When Zr (Im-3m) is measured, a = 3.609 Å (BCC, above 862 C) and the density is 6.44 g/cm³ (β, bcc, high-temperature phase). According to DFT (r2SCAN), β-Zr (space group Im-3m) has a cell length a of 3.580 Å, a ρ_calc of 6.605 g/cm^3, a nearest-neighbor distance averaged over all atoms of 3.100 Å, a minimum first-shell coordination distance d_min of Zr of 3.100 Å and a maximum first-shell Zr–neighbour separation r_max of 3.100 Å.
According to DFT (r2SCAN), Si₈C₅Ge₃ (space group Pm, #6) (at 5 GPa) has a cell length a of 6.462 Å, a lattice parameter b of 2.936 Å, a unit-cell parameter c of 11.13 Å, a ρ_calc of 4.019 g/cm^3, a nearest-neighbor distance averaged over all atoms of 1.893 Å and a minimum first-shell coordination distance d_min of Si of 1.835 Å.
Experiment gives Al2SiO5 (P-1) a = 7.12, b = 7.848, c = 5.574 Å (single crystal, single-crystal X-ray diffraction, on the paper's own axes) and a density of 3.68 g/cm³ (kyanite, 298 K). At the DFT (r2SCAN) level, kyanite (Al₂SiO₅) shows a cell length a of 5.568 Å, a lattice parameter b of 7.123 Å, a unit-cell parameter c of 7.850 Å, a ρ_calc of 3.671 g/cm^3, a nearest-neighbor distance averaged over all atoms of 1.717 Å and a minimum first-shell coordination distance d_min of Si of 1.623 Å.
According to DFT-PBEsol, Al₂PBi (space group P3m1, #156) (+0.8% biaxial strain in the (11-20) plane) has a cell length a of 4.180 Å, a unit-cell parameter c of 20.74 Å, a ρ_calc of 4.699 g/cm^3, a nearest-neighbor distance averaged over all atoms of 2.491 Å, a minimum first-shell coordination distance d_min of P of 2.377 Å and a maximum first-shell P–neighbour separation r_max of 2.505 Å.